DFT results

- Ca4Cu (space group Pm-3m), Li substituting for Cu, 1 in 8: r2SCAN+SOC substitution energy E_sub 0.82 eV
- CdZnGeO4 (space group Cm), neutral F interstitial, 28-atom cell, from the pure elements: r2SCAN+rVV10 defect formation enthalpy ΔHf -0.82 eV
- Al₅InGa₂Te₂Se₆ (space group Pm): r2SCAN+D3(BJ) (remark: doubtful: it includes the strain energy of another functional's geometry) mixing energy relative to In₃GaTeSe₃ and Al₃GaTeSe₃ in the R3m structure -2.682 meV/atom
- BaSrPt (space group F-43m), Cu substituting for Pt, 1 in 8: PET-OMat-S (machine-learned potential) substitution energy E_sub 2.03 eV
- Ac₂SnAt₂, atomically thin sheet: r2SCAN electron affinity 3.86 eV
- (112̄0)-oriented InGa₂AlO₆ surface (space group R3̄), 10.3 Å thick film: PBEsol+D3 (remark: doubtful: it includes the strain energy of another functional's geometry) surface energy γ 1.68 J/m²
- (010)-oriented Ba₃LaS₄ surface (space group P2/c), 8.7 Å thick film: r2SCAN near-Fermi-level density of states (DOS, window half-width ≈ 0.2 eV) 0.415 states/eV per atom
- V₂Ru₃ (space group I4/mmm): r2SCAN near-Fermi-level density of states (DOS, window half-width ≈ 0.4 eV) 0.796 states/eV per atom
- (110)-oriented SrIrCuO₅ surface (space group C2/c), 10.1 Å thick film: PBEsol near-Fermi-level density of states (DOS, window half-width ≈ 0.2 eV) 0.698 states/eV per atom, maximum atom-resolved spin moment 0.000 μB
- (101)-oriented Ba₂CaCu₂ZnO₆ surface (space group P4/mmm), 11.0 Å thick film: HSE06 near-Fermi-level density of states (DOS, window half-width ≈ 0.2 eV) 0.079 states/eV per atom
- LaRuSi₂ (space group P2₁/m): HISS+SOC calculated energy band gap 0.00 eV
- Ra$_2$YOsO$_6$ (space group I4/mmm, no. 139), neutral yttrium-on-radium antisite, 40-atom cell: r2SCAN (remark: not the ground state) calculated largest Eg near the Fermi energy 0.561 eV, calculated energy gap between occupied and unoccupied states 0.000 eV
- LaCo2BP (space group I4mm), neutral Co vacancy, 25-atom cell: HSE06 near-Fermi-level density of states (DOS, window half-width ≈ 0.4 eV) 0.357 states/eV per atom
- BeCd₃Te₄ (space group I4̄2m): PBEsol incompressibility 46 GPa
- Sn₃Ge₆Si₁₄P (space group P1), intermediate pair: r2SCAN pairwise interaction energy ΔE_int (positive = repulsive) 0.557 eV
- CaZnPH (space group P6₃mc): PBEsol incompressibility 66 GPa
- (100)-oriented Hf₃RhCo₂ surface (space group Cmmm), 4.5 Å thick film: optPBE-vdW work function 3.93 eV
- Cd₄ZnS₄Te (space group Imm2), neutral sulfur vacancy (V(S)) (site 3 of 4), periodic cell with 30 atoms: PBEsol calculated largest Eg near the Fermi energy 0.832 eV, calculated energy gap between occupied and unoccupied states 0.832 eV
- NaAsS₂ (space group Cc), neutral antisite arsenic on the sodium sublattice (As(Na)), periodic cell with 32 atoms: HSE06 calculated largest Eg near the Fermi energy 1.556 eV, calculated energy gap between occupied and unoccupied states 1.556 eV; vs measured: undoped NaAsS2 (P21/c): band gap 2.23 eV
- (110)-oriented CuBi₃O₆ surface (space group P2/m), 9.5 Å thick film: HSE06 ⟨dNN⟩ 2.016 Å, film thickness measured between the outermost atomic centers 7.710 Å, closest atom–atom distance 1.804 Å
- Ta₃Nb₄Co₆ (space group R3̄m): r2SCAN frequency of the lowest Γ-point optical mode (negative values denote imaginary frequencies) 83.35 cm-1
- TaTi₄C₅ (space group I4/m), neutral carbon vacancy (V(C)) (next to 1 Ta and 5 Ti), periodic cell with 30 atoms: r2SCAN mean outward NN displacement Δr around the defect 0.103 Å, greatest distance moved by any host atom 0.119 Å
- Zr₂S₃Se, atomically thin sheet: PBEsol E_vac − E_VBM 6.02 eV
- Y3Pt2Zn9 (space group C2/m): r2SCAN unit-cell edge length a 13.64 Å, unit cell dimension b 8.850 Å, lattice constant c 4.229 Å
- anatase (TiO₂), bismuth on the titanium site (Bi(Ti)), 1/10 substitution: BEEF-vdW substitution energy E_sub 7.39 eV
- Cu₃SbS₄ (space group P4̄3m): PBEsol E_f -0.26 eV atom⁻¹; vs measured: Cu3SbS4 (I-42m): formation enthalpy -200 kJ/mol (298 K, EMF)
- Cs₄Rb₄Te₃Se (space group I4mm): PBEsol (remark: doubtful) hole conductivity effective mass (directional harmonic mean) 2.604 m0
- LaCO (space group C2/m), P substituting for C, 1 in 8: rMS-RPBEl (remark: doubtful: it includes the strain energy of another functional's geometry) substitution energy E_sub 1.30 eV
- zinc-blende SiC, vanadium on the silicon site, 12.5% V substitution: HSE06 (remark: doubtful) calculated largest Eg near the Fermi energy 1.243 eV; vs measured: undoped SiC (β (cubic, 3C), F-43m): band gap 2.3 eV
- In5Ga3Se4S4 (space group P3m1), neutral Ga vacancy (site 2 of 3), 48-atom cell, from the pure elements: r2SCAN+D3(BJ) (remark: doubtful: it includes the strain energy of another functional's geometry) defect formation enthalpy ΔHf 3.28 eV
- ThSi2-type YSi₂, zirconium on the yttrium site (Zr(Y)), 1/10 substitution: AM05 near-Fermi-level density of states (DOS, window half-width ≈ 0.4 eV) 0.442 states/eV per atom
- SnGeIn₄Te₈ (space group C2/m), atomically thin sheet, 2 layers thick: HSE06 (remark: doubtful: the cells may differ in a second way, such as a distortion that only some of them made, so their differences needn't come from the stated change) calculated energy band gap 0.39 eV